{"compound": "NbWCo6", "space_group": "P-6m2", "method": "PBEsol", "atomic volume [Å3/atom]": 11.3}
{"compound": "Bi₂Sb₂S₃Se₃", "space_group": "R3m", "method": "r2SCAN+D3(BJ)", "atomic volume [Å3/atom]": 26.5}
{"compound": "Hf₂ZrSe₅Te", "space_group": "Cm", "system": "-1.5% biaxial strain in the (100) plane", "method": "PBE+D3(BJ)", "atomic volume [Å3/atom]": 24.7}
{"compound": "NbGa₂", "space_group": "P6/mmm", "method": "LDA", "atomic volume [Å3/atom]": 15.4}
{"compound": "CsCl-type HfCo", "method": "PBE", "atomic volume [Å3/atom]": 16.0, "lab value": "volume 15.84 Å³/atom (diffraction)"}
{"compound": "Bi2Te3", "space_group": "R-3m", "method": "r2SCAN+D4", "atomic volume [Å3/atom]": 35.3, "lab value": "volume 33.95 Å³/atom (diffraction)"}
{"compound": "MnFe4Pt5", "space_group": "P2/m", "method": "MACE-MPA-0 (machine-learned potential)", "remark": "not the ground state", "atomic volume [Å3/atom]": 14.2}
{"compound": "CoMnV₂O₇", "space_group": "C2", "method": "PBEsol", "atomic volume [Å3/atom]": 11.7}
{"compound": "WCoCuAl", "space_group": "P4mm", "method": "EAM (force field)", "remark": "doubtful: it relaxed to a cell whose proportions differ from the given one's by over 8%", "atomic volume [Å3/atom]": 13.9}
{"compound": "Ti₂CN", "space_group": "Pmmn", "system": "+0.8% uniaxial strain along [100]", "method": "MACE-MPA-0 (machine-learned potential)", "atomic volume [Å3/atom]": 9.9}
{"compound": "Cr2NBr", "space_group": "P3m1", "method": "PBE", "remark": "doubtful", "atomic volume [Å3/atom]": 14.5}
{"compound": "Ag₃CuIn₄", "space_group": "Pmm2", "system": "+1.5% biaxial strain in the (001) plane", "method": "PET-OMat-S (machine-learned potential)", "atomic volume [Å3/atom]": 21.0}
{"compound": "Ca₂BiVO₆", "space_group": "I4/m", "method": "MACE-MPA-0 (machine-learned potential)", "atomic volume [Å3/atom]": 13.4}
{"compound": "Ba₂HfPbO₆", "space_group": "P4/mmm", "method": "SevenNet-0 (machine-learned potential)", "atomic volume [Å3/atom]": 15.6}
{"compound": "Ca₃Mn₂O₇", "space_group": "Cmcm", "system": "-1.2% biaxial strain in the (001) plane", "method": "MACE-MPA-0 (machine-learned potential)", "atomic volume [Å3/atom]": 11.5, "lab value": "unstrained Ca3Mn2O7 (Cmcm): volume 11.21 Å³/atom (diffraction)"}
{"compound": "HfFe₂", "space_group": "Fd-3m", "method": "SevenNet-l3i5 (machine-learned potential)", "atomic volume [Å3/atom]": 14.2}
{"compound": "CuAu-ordered Ga2SbAs", "space_group": "P-4m2", "system": "+0.75% biaxial strain in the (100) plane", "method": "PET-OMAD-S+D3(BJ) (machine-learned potential)", "atomic volume [Å3/atom]": 24.9}
{"compound": "MgGeN₂", "space_group": "P3m1", "method": "r2SCAN+D3(BJ)", "atomic volume [Å3/atom]": 11.8}
{"compound": "Hf₃Ta₂", "space_group": "P3m1", "method": "PBEsol", "atomic volume [Å3/atom]": 19.9}
{"compound": "Ca₂Ni₃O₅", "space_group": "Immm", "method": "PBE", "atomic volume [Å3/atom]": 11.3}
{"compound": "InAl₂Sb₂As", "space_group": "Imm2", "method": "RPBE", "atomic volume [Å3/atom]": 30.8}
{"compound": "ZrTiSiGe", "space_group": "Pm", "method": "PBEsol", "atomic volume [Å3/atom]": 16.5}
{"compound": "ZnO", "space_group": "P6₃mc", "method": "MACE-MPA-0 (machine-learned potential)", "atomic volume [Å3/atom]": 12.4}
{"compound": "SrBr2", "space_group": "P42/mnm", "method": "r2SCAN", "atomic volume [Å3/atom]": 39.4, "lab value": "SrBr2 (P4/n): volume 32.08 Å³/atom (diffraction)"}